Simulation summary

With r2SCAN, we obtain for CdSeO4 (Pmn2_1) a density of 5.23 g/cm³, an E_hull (compound itself excluded from the hull) of 8 meV atom⁻¹ and an energy of cohesion of 3.48 eV atom⁻¹.
With r2SCAN+rVV10, we obtain for LiBaHTe (P3m1) a density of 4.83 g/cm³ and an energy of cohesion of 3.47 eV atom⁻¹.
With PBEsol, we obtain for AlP on −0.5%-strained SiGe3 (cation first, with Sb–Zn pairs) a strain magnitude in the barrier of 2.13 %.
With VASP (mBJ), we obtain for strained GaIn3Sb4 with ε = −0.3% a coefficient of radiative recombination (B) of 0.180 10⁻¹⁰ cm³/s, a direct hole Auger coefficient Cp (log10) of -26.26 cm⁶/s and an energy offset of the lowest satellite valley (X or L) of 0.306 eV.
Calculations on SrAgGe (P6_3/mmc) with PBE yield a magnetic moment of 0.1 Bohr magnetons per atom.
Calculations on CaNd4S5F4 (P4/nmm) with r2SCAN (remark: 4f moments left out) yield a magnetic moment of 0.0 Bohr magnetons per atom.
With r2SCAN+rVV10, we obtain for KI (Fm-3m) a density of 3.21 g/cm³, an E_hull (compound itself excluded from the hull) of -277 meV atom⁻¹ and an energy of cohesion of 2.88 eV atom⁻¹. Experiment gives it a density of 3.126 g/cm³ (B1) and a cohesive energy of 2.7 eV per atom.
Calculations on LuTiRu2 (Fm-3m) with PBE yield a volume of 16 Å^3/atom.
Calculations on a (111) slab of B2 YPd with PBE yield a surface formation energy of 1.1 J m⁻².
Calculations on NaAgSc2O4 (P-3m1) with r2SCAN yield a density of 4.66 g/cm³, an E_hull (compound itself excluded from the hull) of 1 meV atom⁻¹ and an energy of cohesion of 5.73 eV atom⁻¹.
Calculations on Li2PbF6 (R-3) with r2SCAN+rVV10, averaged at 300 K yield a ⟨m_h*⟩ of 5.18 mₑ.
Calculations on fourfold vacancy in HfO2 at Δμ(O) = −2.6 eV with VASP (HSE06 single points, Freysoldt) yield a first-electron relaxation energy of 1.39 eV, an optical depth of the first trapped electron of 3.81 eV and a BE of 0.000 eV.
With r2SCAN, we obtain for CsZrNi2P2 (P-3m1) an E_form of -0.8 eV atom⁻¹.
Calculations on a layer of sphalerite-structure BP 20 micrometres thick containing 2 × 10¹⁵ dopants per cubic centimetre with VASP (PBE) (remark: an upper limit) yield a common logarithm of the tunnelling current at the onset of breakdown of -20 A/cm².
With r2SCAN, we obtain for Ti2CuGa5 (P4/mmm) a density of 7.16 g/cm³, an E_hull (compound itself excluded from the hull) of -11 meV atom⁻¹, an energy of cohesion of 3.84 eV atom⁻¹ and a Fermi-level density of states of 0.27 per eV per atom.
Calculations on Cs2CaI4 (I4/mmm) with DD-RSH-CAM with spin-orbit coupling yield a calculated DD-RSH-CAM minimum direct gap minus fundamental gap of 0.00 eV.
With r2SCAN+rVV10, we obtain for BaGeH (Cmcm) a density of 4.89 g/cm³, an E_hull (compound itself excluded from the hull) of 56 meV atom⁻¹, an energy of cohesion of 3.47 eV atom⁻¹ and a Fermi-level density of states of 0.27 per eV per atom.
Calculations on BaPd5 (P6/mmm) with PBEsol yield a volume of 19 Å^3/atom.
Calculations on Ag3NbS4 (P-43m) with r2SCAN yield a formation energy of the most stable exchange antisite pair of 3.39 eV.
Calculations on Al32Ga14B2N48:Se at a strain of −2% with HSE (32% exact exchange) yield an excess energy over the unstrained binary constituents of 125 meV per cation.
Calculations on ThPt (Cmcm) with PBE yield a magnetic moment of 0.0 Bohr magnetons per atom.
With r2SCAN+D4, we obtain for TiOF (P2_1/c) (spin polarization neglected) a density of 4.12 g/cm³. Experimentally, TiOF (rutile, P42/mnm) has a density of 4.22 g/cm³ (X-ray density, X-ray cell).
Calculations on FrPaO3 (Pm-3m) with r2SCAN+rVV10 yield a magnetic moment of 0.0 Bohr magnetons per atom.
Calculations on the (100) surface of BaAl4 (I4/mmm) with r2SCAN yield a work function φ of 3.4 eV.
With r2SCAN+rVV10, we obtain for ThOS (P4/nmm) a calculated E_g of 1.5 eV. In the lab, it shows a band gap of 2.22 eV (single crystal, single-crystal optical absorption).
Calculations on scheelite-type NaTcO4 with r2SCAN yield a magnetic moment of 0.0 Bohr magnetons per atom.
Calculations on a (101) slab of CsCaAs (Pnma) with r2SCAN+rVV10 yield a valence band maximum below the vacuum level of 2.1 eV.
With r2SCAN+rVV10, we obtain for a (001) slab of CsIr2As2 (I4/mmm) (another termination) a surface formation energy of 0.7 J m⁻².
With HSE06, with the vacuum from r2SCAN+rVV10, we obtain for a (011) slab of Ag2SiO3 (P2_12_12_1) an IP_HSE06 of 5.99 eV and a hybrid-functional (HSE06) electron affinity at the most stable facet of 3.97 eV.
With r2SCAN, we obtain for Ca2TiS4 (Cmmm) a magnetic moment of 0.0 Bohr magnetons per atom.
Calculations on A-type Tm2SiO5 with r2SCAN yield a volume of 12 Å^3/atom. Experimentally, it has a volume of 12.20 Å³/atom (diffraction).
Calculations on V3Cu11Sb2 (P4mm) with r2SCAN yield a density of 8.65 g/cm³, an E_hull (compound itself excluded from the hull) of 104 meV atom⁻¹, an energy of cohesion of 3.85 eV atom⁻¹ and a Fermi-level density of states of 0.38 per eV per atom.